InGaMgO4 [R3m], neutral In-on-Ga antisite, 28-atom cell
functional: r²SCAN
theoretical largest gap near E_F: 2.633 eV
theoretical HOMO-LUMO gap: 2.633 eV

rhombohedral LaCrO3
functional: HSEsol
theoretical largest gap near E_F: 4.280 eV
theoretical HOMO-LUMO gap: 4.280 eV
largest single-site spin moment (m_max): 2.825 Bohr magnetons
measured: LaCrO3 (Pnma): band gap = 3.21 eV (powder), ordered moment = 2.8 μB (for Cr, give or take 0.2)

ordered Sn0.5Si0.5O2 [Cmmm], point defect N_O (4-fold site), with 25% nitrogen
functional: LDA
remark: doubtful
theoretical largest gap near E_F: 1.249 eV

Ti2Pt2GeSi [P-4m2]
functional: mBJ
theoretical largest gap near E_F: 1.092 eV
theoretical HOMO-LUMO gap: 1.092 eV

GeSi5N8 [Pm]
functional: PBE+D3(BJ)
theoretical largest gap near E_F: 4.032 eV
theoretical HOMO-LUMO gap: 4.032 eV

TaNbO5 [P2/m], point defect W_Nb, substituted fraction x = 1/4
functional: LAK
theoretical largest gap near E_F: 2.282 eV
theoretical HOMO-LUMO gap: 0.000 eV

ordered Ga0.375Al0.625As [P3m1], neutral point defect Ga_Al (site 5 of 5), 48-atom simulation cell
functional: HSE06@PBE
theoretical largest gap near E_F: 1.511 eV
theoretical HOMO-LUMO gap: 1.511 eV

TiSnS4 [I-4]
functional: HSE06
theoretical largest gap near E_F: 1.838 eV
theoretical HOMO-LUMO gap: 1.838 eV

LaCu2InO4 [C2/m], point defect N_O (2-fold site), +2% biaxial strain in the (001) plane (indexed on the ordered cell), 12.5% N doping
functional: PBE
theoretical largest gap near E_F: 0.768 eV
theoretical HOMO-LUMO gap: 0.211 eV

ordered In0.25Ga0.75S [P3m1], point defect Te_S (site 2 of 4), substituted fraction x = 1/16
functional: HSE06
theoretical largest gap near E_F: 2.085 eV
theoretical HOMO-LUMO gap: 2.085 eV

Al6P5N [P31m], neutral point defect V_Al (site 1 of 3), 36-atom simulation cell
functional: HSE06
theoretical largest gap near E_F: 0.938 eV
theoretical HOMO-LUMO gap: 0.308 eV
total spin magnetic moment of the cell: 3 Bohr magnetons
largest single-site spin moment (m_max): 0.316 Bohr magnetons

monoclinic KO3Cl, neutral point defect V_K, 40-atom simulation cell
functional: PBE+rVV10L
theoretical largest gap near E_F: 5.435 eV
theoretical HOMO-LUMO gap: 0.000 eV
measured: undoped KO3Cl (P21/m): band gap = 8.0 eV (reflection and photoemission yield spectra)

WMoS2Se2, point defect As_Se (next to 1 Mo and 2 W) in a sheet, substituted fraction x = 1/12
functional: GFN1-xTB (tight binding)
theoretical largest gap near E_F: 1.583 eV
theoretical HOMO-LUMO gap: 0.000 eV

Al8As7Bi [Pmm2]
functional: HSE06@PBE
theoretical largest gap near E_F: 1.152 eV
theoretical HOMO-LUMO gap: 1.152 eV

AlVO4 [P63mc], Zn substituting for Al, 1 in 6
functional: HSE06
theoretical largest gap near E_F: 4.353 eV
theoretical HOMO-LUMO gap: 0.075 eV
total spin magnetic moment of the cell: 1 Bohr magnetons
largest single-site spin moment (m_max): 0.105 Bohr magnetons

calcite-type ScBO3, point defect N_O, with 16.7% nitrogen
functional: TPSS
theoretical largest gap near E_F: 2.038 eV
theoretical HOMO-LUMO gap: 1.085 eV

ordered W0.5Mo0.5Se2 [P-6m2]
functional: r²SCAN
theoretical largest gap near E_F: 0.898 eV
theoretical HOMO-LUMO gap: 0.898 eV
measured: W0.5Mo0.5Se2 (monolayer, P63/mmc): optical gap = 1.63 eV (monolayer, 12 K, photoluminescence)

GeSi7 [Cm], Al substituting for Si (site 4 of 7), 3.57% Al
functional: PBE
theoretical largest gap near E_F: 0.498 eV
theoretical HOMO-LUMO gap: 0.000 eV

gamma-Si3N4, point defect Ce_Si (4-fold site), with 16.7% cerium
functional: HSE06
theoretical largest gap near E_F: 3.025 eV
theoretical HOMO-LUMO gap: 3.025 eV
measured: undoped Si3N4 (c (cubic), Fd-3m): band gap = 4.8 eV

WTe2, I substituting for Te in a sheet, under +2% of biaxial strain in its plane, 7.14% I
functional: PBEsol
remark: doubtful: the moment doesn't fit the electron count, so bands are partly filled on this k-mesh
theoretical largest gap near E_F: 0.958 eV
theoretical HOMO-LUMO gap: 0.000 eV

Pt3SSe5, neutral point defect Pt_Se (site 3 of 5) in a sheet, 27-atom simulation cell
functional: GFN1-xTB (tight binding)
theoretical largest gap near E_F: 1.113 eV
theoretical HOMO-LUMO gap: 1.113 eV

fergusonite YNbO4 [C2/c]
functional: AM05
theoretical largest gap near E_F: 3.676 eV
theoretical HOMO-LUMO gap: 3.676 eV
measured: band gap = 4.55 eV (monoclinic fergusonite, powder, UV-vis diffuse reflectance)

4H-ZnS [P63mc], P substituting for S (site 2 of 2), 1 in 16
functional: PBE+D3(BJ)
theoretical largest gap near E_F: 2.058 eV
theoretical HOMO-LUMO gap: 0.000 eV
measured: undoped ZnS (4H, P63mc): band gap = 3.85 eV

ordered Ba0.5Sr0.5F2 [Pmn2_1], neutral point defect V_F (next to 1 Ba and 2 Sr), 24-atom simulation cell
functional: PBE
theoretical largest gap near E_F: 4.893 eV
theoretical HOMO-LUMO gap: 0.557 eV